First-principles data

CeSn3 (Pm-3m) by RPBE -> average volume per atom 27.1 Å3/atom [experiment: volume = 26.14 Å³/atom (diffraction)]
NaCl-type TmTe, 4f electrons treated as valence by LDA (remark: the same as its TO mode, since it is a metal in this method) -> ωLO(q → 0) 139 cm^-1 [experiment: zone-centre LO phonon = 146 cm⁻¹ (IR reflectivity)]
DyCuGe (P6_3mc) by PBE0 -> Debye temperature θD 334 K
LaOBr (P4/nmm) by BLYP (remark: it relaxed far from the starting structure) -> average volume per atom 38.1 Å3/atom [experiment: volume = 21.31 Å³/atom (diffraction)]
MnI2 (P-3m1) by PBE+U -> spin moment per Mn atom 4.66 μB [experiment: ordered moment = 4.6 μB (trigonal, for Mn, 1.3 K)]
CsCl-type CsI (Pm-3m) by HSE06+D3 -> bulk elastic modulus 14 GPa [experiment: bulk modulus = 11.89 GPa (CsCl structure, ultrasonic)]
CdP4 (P21/c) by revTPSS -> calculated minimum direct band gap 0.53 eV [experiment: optical gap = 1.0 eV (monoclinic, polycrystal, 300 K, optical absorption edge)]
AlO(OH) (Pmn21) by RPBE -> elastic constant C33 245 GPa, elastic constant C44 117 GPa, elastic constant C66 104 GPa
LaPdBi (F-43m) by rVV10 -> E_form -0.95 eV/atom
TlCr5Se8 (C2/m) by PBE+D3 (remark: D3 may have made this false) -> E_form -0.61 eV/atom
SrTa2O6 (Pnma) by revPBE -> average volume per atom 13.8 Å3/atom [experiment: volume = 13.12 Å³/atom (diffraction)]
Be4B (P4/nmm) by revPBE+D3 -> E_form 0.00 eV/atom [experiment: formation enthalpy = -18.8 kcal/mol (298 K)]
B2 YRh (Pm-3m) by revPBE+D3 -> E_form -0.83 eV/atom [experiment: formation enthalpy = -152 kJ/mol, or -0.789 eV/atom (298 K, high temperature calorimetry)]
chalcopyrite ZnGeP2 by r²SCAN -> E_form -0.29 eV/atom [experiment: formation enthalpy = -96.7 kJ/mol]
Li2MoO3(TeO3) (P2_1/c) by HSE06, corrected for spin-orbit coupling -> calculated Eg 4.28 eV
antimonselite (Sb2Se3), structure relaxed with r2SCAN+rVV10 by PBEsol-1/2 -> calculated Eg 1.72 eV [experiment: band gap = 1.2 eV (orthorhombic, 0 K, approximate)]
TlAsSe2 (P2_1/c) by optB88-vdW -> calculated Eg 0.95 eV
rock-salt YbSe (Fm-3m) by BLYP -> modulus of elasticity in shear (isotropic) 34.2 GPa, Young's modulus (isotropic average) 81.2 GPa, orientation-averaged Poisson's ratio 0.186, elastic constant C11 105 GPa, elastic constant C12 12.4 GPa, elastic constant C13 12.4 GPa
alpha-KHF2 (I4/mcm) by B3LYP (remark: without LO-TO splitting) -> highest Γ-point phonon frequency 1343 cm^-1 [experiment: highest zone-centre phonon = 1450 cm⁻¹ (infrared absorption between 90 and 293 K)]
rock-salt YbAs by revPBE+D3 -> lattice constant a 5.684 Å [experiment: a = 5.698 Å (NaCl type)]
cubic CsSnCl3 (Pm-3m) by revPBE -> lattice constant a 5.728 Å [experiment: a = 5.504 Å (diffraction)]
titanite-type CaSi2O5 (C2/c) by r²SCANh -> modulus of elasticity in shear (isotropic) 79.1 GPa, Young's modulus (isotropic average) 208 GPa, orientation-averaged Poisson's ratio 0.314, elastic constant C11 283 GPa, elastic constant C12 94.1 GPa, elastic constant C13 98.2 GPa
monoclinic CuO (C2/c) by revPBE+D3 -> average volume per atom 10.9 Å3/atom [experiment: volume = 9.85 Å³/atom (diffraction)]
CuCrO2 (R-3m) by LDA -> top Γ-point phonon frequency ν_max with the long-range dipole-dipole (LO-TO) correction 761 cm^-1